Calculated properties

With r²SCAN+rVV10, we obtain for Ag5SbPON in P1 an energy of formation of -0.40 eV per atom. With r²SCAN+rVV10, we obtain for Y2Te2S in #115 a volume of 28.0 Å³ per atom. Calculations on MgGa2GeN4 in #36 with r²SCAN yield a density of 5.27 g/cm³ and a cohesive energy of 4.47 eV/atom. With r²SCAN+U, we obtain for Sc3WO6 in #155 a volume of 11.8 Å³ per atom. With r²SCAN+rVV10, we obtain for BiNbO3 in #4 a net moment of 0.00 μB per atom. With r²SCAN, we obtain for CuIn2Ge2N5 in Pna21 a net moment of 0.00 μB per atom. Calculations on Ca2ZnO3 in #36 with derived from G₀W₀@HSE06 yield a widening of HSE06's gap by G0W0 of 1.03 eV. Calculations on NaAlHfSe4 in #12 with r²SCAN yield a net moment of 0.00 μB per atom. With r²SCAN+D4, we obtain for CsV3Se3 in #11 a bulk modulus of 27 GPa. With r²SCAN, we obtain for HfCo3 in #63 a volume of 12.9 Å³ per atom. Calculations on Li2Y2Ge2Mo9O24 in #156 with r²SCAN+rVV10 yield a density of 5.56 g/cm³, an energy above competing phases of 60 meV/atom, a cohesive energy of 5.95 eV/atom and a states at Fermi level of 0.21 per eV per atom. With r²SCAN, we obtain for MnGa3As4 in P-43m a volume of 22.9 Å³ per atom. With r²SCAN+rVV10, we obtain for FeRh3Bi8 in Cm a density of 11.52 g/cm³, an energy above competing phases of 74 meV/atom, a cohesive energy of 3.66 eV/atom and a states at Fermi level of 0.33 per eV per atom. With r²SCAN+U, we obtain for V4WO9 in #2 a shear modulus of 57 GPa and a Young's modulus of 147 GPa. Calculations on MnGeTeO6 in #163 with r²SCAN+U+rVV10 yield an energy of formation of -1.67 eV per atom. With r²SCAN, we obtain for LaTiVO6 in P-1 a density of 4.38 g/cm³, an energy above competing phases of 29 meV/atom and a cohesive energy of 6.64 eV/atom. Calculations on LaTi3O6 in #14 with r²SCAN+U yield a volume of 12.1 Å³ per atom. With r²SCANh, we obtain for SnGe in #11 an energy of formation of 0.05 eV per atom. With r²SCAN, we obtain for CaCu3Ni2W2O12 in Pn-3 a volume of 10.3 Å³ per atom. With r²SCAN, we obtain for Ba3Ru2P4 in #139 (remark: the magnetic order is undecided) a largest atomic moment of 0.31 μB, a magnetisation of 0.03 T, a size of the spin polarisation at Fermi level of 35 % and a lead of parallel spins over the best other order of 0.0 meV per magnetic atom. With r²SCAN, we obtain for Mn4Si2B in #139 a volume of 13.4 Å³ per atom. Calculations on La2CuFeO6 in #14 (double counting: fixed, kelvin: 600) with PBEsol+DMFT at 600 K with a fixed double counting, paramagnetic yield a paramagnet's gap by DMFT of 0.0 eV, a paramagnet's largest lasting local moment along one axis by DMFT of 2.74 μB and a largest instantaneous local moment along one axis by DMFT of 3.00 μB. With r²SCAN+U+rVV10, we obtain for CaCu3O4 in P4/mmm a bulk modulus of 118 GPa. With r²SCAN+rVV10, we obtain for Cr2RuS5 in #15 a calculated band gap of 0.00 eV. Calculations on the (401) Be3SiB2 surface in #62 with r²SCAN yield a surface energy of 1.46 J/m². With r²SCAN, we obtain for Y5Si2 in #15 a volume of 27.3 Å³ per atom. Calculations on MnCoP in Pnma with r²SCAN yield a volume of 11.3 Å³ per atom. Experimentally, MnCoP (Pnma) has a volume of 11.64 Å³/atom (diffraction). With r²SCAN, we obtain for Sc2TiAl in P4/mmm a volume of 20.3 Å³ per atom. With r²SCAN, we obtain for Sc2WN4 in #227 an energy of formation of -1.41 eV per atom. With r²SCAN+U, we obtain for InVO3 in #186 (remark: the magnetic order is undecided) a largest atomic moment of 1.48 μB, a magnetisation of 0.39 T and a lead of parallel spins over the best other order of 0.0 meV per magnetic atom. Calculations on Zn3InGaN4 in #186 with r²SCAN yield a density of 6.43 g/cm³, an energy above competing phases of 85 meV/atom, a cohesive energy of 3.30 eV/atom and a states at Fermi level of 0.00 per eV per atom. With r²SCAN, we obtain for the (010) Sr3BiMnFeSb2O12 surface in #9 a surface energy of 1.27 J/m².